Simulation summary

Q: What does DFT-HSE06 give for Hg3 Mg2 Se3 Te3 Zn1 in Cm, No. 8 (remark: without LO-TO splitting)?
A: The highest zone-center phonon frequency is 236 cm⁻¹.

Q: What does DFT-r2SCAN give for K2 S4 Sr1 Zn2 in C2/m, No. 12 (remark: without LO-TO splitting)?
A: The highest zone-center phonon frequency is 327 cm⁻¹.

When PbO2 (P42/mnm) is measured, the highest zone-centre phonon is 653 cm⁻¹ (Raman).
Q: What does DFT-PBEsol give for beta-PbO2 (remark: without LO-TO splitting)?
A: The highest zone-center phonon frequency is 615 cm⁻¹.

Q: What does DFT-PBEsol give for B2 Ba2 Cd1 O6 in C2/m, No. 12 (uniaxially strained by +1% along [010]) (remark: without LO-TO splitting)?
A: The highest zone-center phonon frequency is 1217 cm⁻¹.

Task: estimate the DFT-r2SCAN result for Ag2GaBSSe3 in P1 (-1% biaxial strain in the (001) plane) (remark: without LO-TO splitting).
Answer: highest zone-center phonon frequency 597 cm⁻¹

Q: What does DFT-HSE06 give for Al3 Au1 Si2 Zr3 in P-62m, No. 189 (remark: without LO-TO splitting)?
A: The highest zone-center phonon frequency is 352 cm⁻¹.

Task: estimate the DFT-HSE06 result for Cd1 Pb2 S3 in Immm, No. 71 (biaxially strained by +3% in the (001) plane) (remark: without LO-TO splitting).
Answer: highest zone-center phonon frequency 229 cm⁻¹

Q: What does DFT-PBEsol give for C11b Cr2Al (biaxially strained by +0.8% in the (110) plane) (remark: without LO-TO splitting)?
A: The highest zone-center phonon frequency is 393 cm⁻¹.

Q: What does r²SCAN+D3(BJ)-ATM give for Al1 In2 N4 Sc1 in Pmm2, No. 25 (remark: without LO-TO splitting)?
A: The highest zone-center phonon frequency is 661 cm⁻¹.

Task: estimate the DFT-r2SCAN result for Ga3 In1 P4 in P3m1, No. 156 (remark: without LO-TO splitting).
Answer: highest zone-center phonon frequency 384 cm⁻¹

As measured, BaSi2 (orthorhombic, Pnma) has a highest zone-centre phonon of 486 cm⁻¹ (film, Raman microscopy).
Task: estimate the DFT-r2SCAN result for cubic BaSi2 ((001)-plane biaxial strain: +2.4%, cell clamped out of plane) (remark: without LO-TO splitting).
Answer: highest zone-center phonon frequency 324 cm⁻¹

Task: estimate the PET-MAD-S 1.6+D3(BJ) (machine-learned potential) result for Br1 O1 Sr1 in C2/m, No. 12 (pressurized to 3 GPa) (remark: without LO-TO splitting).
Answer: highest zone-center phonon frequency 859 cm⁻¹

Task: estimate the DFT-r2SCAN result for CrB-type TaB (uniaxially strained by +0.75% along [001]) (remark: without LO-TO splitting).
Answer: highest zone-center phonon frequency 591 cm⁻¹

Q: What does DFT-r2SCAN give for Ga5 In1 Sb6 in P3m1, No. 156 (remark: without LO-TO splitting)?
A: The highest zone-center phonon frequency is 221 cm⁻¹.

Task: estimate the DFT-r2SCAN result for Br2 F4 Rb2 Se1 in I4/mmm, No. 139 (remark: without LO-TO splitting).
Answer: highest zone-center phonon frequency 488 cm⁻¹

Q: What does MACE-MPA-0 (machine-learned potential) give for C1 N3 Nb2 Ti2 in Amm2, No. 38 (remark: without LO-TO splitting)?
A: The highest zone-center phonon frequency is 590 cm⁻¹.

Task: estimate the SevenNet-0 (machine-learned potential) result for Cd2La3In in P4/mmm (remark: without LO-TO splitting).
Answer: highest zone-center phonon frequency 84 cm⁻¹

Q: What does PET-MAD-S 1.6 (machine-learned potential) give for hcp Hf (biaxially strained by +1% in the (10-10) plane) (remark: without LO-TO splitting)?
A: The highest zone-center phonon frequency is 101 cm⁻¹.

Q: What does vdW-DF give for Cl6 Ge1 K1 Tl1 in F-43m, No. 216 (remark: without LO-TO splitting)?
A: The highest zone-center phonon frequency is 276 cm⁻¹.

Q: What does CHGNet 0.3.0 (machine-learned potential) give for La1 Mn2 Si2 in I4/mmm, No. 139 (remark: without LO-TO splitting)?
A: The highest zone-center phonon frequency is 270 cm⁻¹.

Task: estimate the DFT-r2SCAN result for Hg4 Se3 Te1 in R3m, No. 160 (remark: without LO-TO splitting).
Answer: highest zone-center phonon frequency 171 cm⁻¹

Task: estimate the MACE-MPA-0 (machine-learned potential) result for Co1 Sn4 in Ccce, No. 68 (remark: without LO-TO splitting).
Answer: highest zone-center phonon frequency 190 cm⁻¹

Task: estimate the DFT-PBEsol result for Si3 Sn1 in P3m1, No. 156 (in the GeSi3 lattice) (remark: without LO-TO splitting).
Answer: highest zone-center phonon frequency 541 cm⁻¹

Task: estimate the DFT-PBEsol result for Mg1 Pb2 S1 Se2 in Cmc2_1, No. 36 (in the MgHg2SSe2 lattice) (remark: without LO-TO splitting).
Answer: highest zone-center phonon frequency 373 cm⁻¹

Task: estimate the DFT-r2SCAN result for B2AsSb in P-4m2 (remark: without LO-TO splitting).
Answer: highest zone-center phonon frequency 680 cm⁻¹

Q: What does DFT-r2SCAN give for Cs2Mg2AsSb in P4mm (remark: without LO-TO splitting)?
A: The highest zone-center phonon frequency is 271 cm⁻¹.

Q: What does DFT-HSE06 give for Si3C in C2/m (remark: without LO-TO splitting)?
A: The highest zone-center phonon frequency is 701 cm⁻¹.

Q: What does DFT-r2SCAN give for Li2Cd2BrCl5 in P1 (remark: without LO-TO splitting)?
A: The highest zone-center phonon frequency is 276 cm⁻¹.

Task: estimate the DFT-r2SCAN result for Ag1 Ca1 Mg1 Si2 in I-4m2, No. 119 (remark: without LO-TO splitting).
Answer: highest zone-center phonon frequency 458 cm⁻¹

Task: estimate the PET-MAD-S 1.6+D3(BJ) (machine-learned potential) result for Cd3 Te4 Zn1 in R3m, No. 160 (remark: without LO-TO splitting).
Answer: highest zone-center phonon frequency 188 cm⁻¹

Q: What does DFT-r2SCAN give for AgCu5 in P4/mmm (at 10 GPa) (remark: without LO-TO splitting)?
A: The highest zone-center phonon frequency is 278 cm⁻¹.

Task: estimate the DFT-PBEsol result for Al1 Cu1 Mg1 in Imma, No. 74 (pressurized to 5 GPa) (remark: without LO-TO splitting).
Answer: highest zone-center phonon frequency 475 cm⁻¹